[HSE] farringtonite Mg3(PO4)2 (P21/c): theoretical band gap = 7.13 eV
[DD-r²SCANH with spin-orbit coupling] Ga2Ag2Te3Se (C2): theoretical band gap = 1.19 eV
[HSE] spinel Al2CdO4: theoretical band gap = 4.49 eV
[HSE] In2O3 (Pnma): theoretical band gap = 1.68 eV [experiment: In2O3 (Ia-3): band gap 2.8 eV (indirect)]
[HSEsol] CsCuTe (Pmma): theoretical band gap = 2.02 eV
[HSE] In2Ga4S9 (Cmc21): theoretical band gap = 2.73 eV
[HSE] RhSn10Ge4SbO32 (F222): theoretical band gap = 1.55 eV
[r²SCAN+rVV10] ordered In0.75Al0.25P (P-43m): theoretical band gap = 1.72 eV [experiment: In0.75Al0.25P (alloy, P63mc): band gap 2.05 eV (nanostructure, 300 K, cathodoluminescence)]
[HSE] KYCd2S4 (R3m): theoretical band gap = 2.97 eV
[r²SCAN] Ru8Ba7O32 (P1): theoretical band gap = 0.00 eV
[r²SCAN] Tl4ZrO4 (P-1): theoretical band gap = 2.14 eV
[r²SCAN] CoNdSi2 (Cmcm) (remark: 4f levels left out): theoretical band gap = 0.00 eV
[HSE] MgS (P4): theoretical band gap = 3.43 eV
[HSE] FeSbO4 (P-421m): theoretical band gap = 3.31 eV
[HSE] cubic perovskite CuLaO3: theoretical band gap = 1.56 eV
[r²SCAN] ThLiNH2 (P4/mmm): theoretical band gap = 0.00 eV